Computed values

Al3GaN4 [R3m, rhombohedral], at 12 GPa by DFT-HSE06 => calculated minimum direct band gap 4.890 eV; vs measured: Al0.75Ga0.25N (alloy, wurtzite, P63mc): band gap 5.25 eV (film, 300 K, deep-UV photoluminescence)
HfNSc2 [Immm, orthorhombic], -1.2% biaxial strain in the (001) plane by r²SCAN+SOC => average DOS within approximately ±0.2 eV of the Fermi level 0.743 states/eV per atom, Fermi-surface average of v_F 2.827 10⁵ m/s
CsF6Fe [R-3m, rhombohedral], on the lattice of CsOsF6 by WC => net magnetization 0.38 μB/atom
LaAuS2 [C2/m] by DFT-PBEsol => calculated minimum direct band gap 1.391 eV
AlB2P3 [P3m1, trigonal], at 12 GPa by DFT-HSE06 => V/N 13.2 Å3/atom
CdMg3Te4 [R3m, rhombohedral] by DFT-r2SCAN => calculated energy band gap 2.18 eV; vs measured: CdMg3Te4 (alloy, F-43m): band gap 2.8 eV (film)
K3P [P63/mmc] by BLYP => V/N 37.7 Å3/atom
AlAs2GaInSb [Cm, monoclinic] by DFT-r2SCAN => volumetric mass density 4.990 g/cm³, mean NN distance 2.538 Å, lattice parameter a 18.46 Å, cell parameter along the b axis 4.227 Å, cell parameter along the c axis 8.478 Å, lattice angle β of the conventional cell 103.6 degrees
Al2RuTi [F-43m, cubic], at 4 GPa by DFT-r2SCAN => V/N 14.0 Å3/atom
AgAuLu2S6Sr2 [Amm2, orthorhombic] by DFT-HSE06 => ΔH_f -1.71 eV/atom
LaCuO2 [P63/mmc], -0.5% biaxial strain in the (0001) plane by AM05 => V/N 17.9 Å3/atom; vs measured: unstrained LaCuO2 (R-3m): volume 18.10 Å³/atom (diffraction)
FeCu4S4 [I-42m], at 4.5 GPa by PET-OMat-S (machine-learned potential) => V/N 15.9 Å3/atom
CsI6Pb2Rb [Pmn21, orthorhombic] by PET-OMat-S+D3(BJ) (machine-learned potential) (remark: without LO-TO splitting) => top zone-centre optical mode 119 cm^-1
Al3NiPt2 [R3m, rhombohedral], -0.5% biaxial strain in the (11-20) plane by DFT-PBEsol => calculated energy band gap 0.00 eV
MgRuIn [Pmmm] by DFT-HSE06 => bulk modulus K 96 GPa
Br2HfI4Li2 [C2/m, monoclinic] by DFT-HSE06 (remark: without LO-TO splitting) => top zone-centre optical mode 297 cm^-1
NiSiV [C2/m, monoclinic], on the lattice of TaNiSi by DFT-r2SCAN => electron-phonon resistivity at 300 K 70.4 uOhm cm
Ga2NaRbSi2 [P4mm, tetragonal] by BEEF-vdW (remark: doubtful) => average DOS within approximately ±0.2 eV of the Fermi level 0.156 states/eV per atom
Ca3GeO [Imma], +2.25% biaxial strain in the (001) plane by DFT-PBEsol => strain energy 8.717 meV/atom, mean in-plane normal stress in the tension-positive convention 2.929 GPa
HfN2Zr [Pmmn, orthorhombic] by DFT-PBEsol => bulk modulus K 276 GPa
SrCaYAgSe4 [P2/m], +1.6% biaxial strain in the (001) plane, other dimensions held by DFT-HSE06 => calculated minimum direct band gap 2.321 eV
Mg2ScSn [P4/mmm, tetragonal], at 6 GPa by DFT-r2SCAN => change in cell volume -8.015 %
Hg4MgSe5 [R3m, rhombohedral] by DFT-r2SCAN => frequency of the lowest Γ-point optical mode (negative values denote imaginary frequencies) 17.09 cm^-1
AuCOBr [Pmmn] by rVV10 => frequency of the lowest Γ-point optical mode (negative values denote imaginary frequencies) 22.12 cm^-1